DFT results

PBE predicts that a sheet of HfPtSe₂Te₂ (remark: doubtful: the gap is so narrow that the bands may be crossed or inverted) has a calculated bandgap of 0.0 eV. As measured, AgCl (Fm-3m) has a bulk modulus of 44 GPa. revPBE gives rock-salt AgCl (No. 225) a bulk modulus K of 33 GPa. AM05 predicts that MoP (P-6m2) (-2.4% biaxial strain in the (0001) plane) has a DOS within ~0.2 eV of EF of 0.348 states/eV per atom and an average electron speed at the Fermi level of 6.848 10⁵ m/s. PBEsol gives cubic intermetallic W₂Ni (No. 225) a wavenumber of the lowest-lying optical phonon at the Brillouin zone centre (negative if imaginary) of 130.4 cm-1. SCAN gives tetragonal barium strontium hafnium oxide (BaSrHf₂O₆) (No. 123) (-1% [001] uniaxial strain) an energy relative to the unstrained structure of 1.609 meV atom⁻¹ and a uniaxial stress (+ tensile, − compressive) of -3.514 GPa. PBEsol gives monoclinic Ga₃PAs₂ (No. 8) (ordered, space group Cm, 50% unlike pairs) an average volume per atom of 22 Å^3/atom. Experiment gives LaN (Fm-3m) a volume of 18.62 Å³/atom (diffraction). PBEsol gives NaCl-type LaN an average volume per atom of 18 Å^3/atom. LDA predicts that half-Heusler NbRuSb (remark: without LO-TO splitting) has a highest optical phonon frequency at Γ of 240 cm-1. SevenNet-l3i5 (machine-learned potential) predicts that monoclinic Ru₄GeSi₃ (No. 6) (remark: without LO-TO splitting) has a highest optical phonon frequency at Γ of 396 cm-1. Experimentally, PtGe (Pnma) has a volume of 16.08 Å³/atom (diffraction). PBE gives MnP-type PtGe (No. 62) an average volume per atom of 17 Å^3/atom. PBEsol gives monoclinic palladium cobalt nickel oxide (Pd₂CoNiO₄) (No. 10) a magnetic moment per atom of 0.1 μ_B/atom. PET-MAD-S 1.6 (machine-learned potential) gives Hg4ZnTe5 (I-4m2) a formation energy of -0.3 eV per atom. PBEsol predicts that orthorhombic gallium aluminum nitride (GaAl₇N₈) (No. 25) (+0.5% [001] uniaxial strain) has an a of 3.101 Å, a lattice parameter b of 6.202 Å, a cell parameter along the c axis of 8.823 Å, a D_calc of 3.627 g/cm^3, a mean nearest-neighbour (NN) spacing of 1.897 Å and a distance from gallium to the closest atom in its first coordination shell of 1.938 Å. Experimentally, In3SbP2 (alloy, F-43m) has a highest zone-centre phonon of 295 cm⁻¹ (film, room-temperature Raman scattering). PBE gives tetragonal In₃SbP₂ (No. 119) (-1.5% biaxial (110) strain at constant perpendicular cell length) (remark: without LO-TO splitting) a highest optical phonon frequency at Γ of 295 cm-1. PBEsol predicts that a sheet of WPI (+3% biaxial strain in its plane) (remark: doubtful) has a DOS within ~0.2 eV of EF of 0.403 states/eV per atom. Experimentally, unstrained Si (diamond, Fd-3m) has a highest zone-centre phonon of 15.56 THz (Raman spectroscopy). r2SCAN predicts that R8 Si (+2% biaxial (0001) strain at constant perpendicular cell length) (remark: without LO-TO splitting) has a highest optical phonon frequency at Γ of 448 cm-1.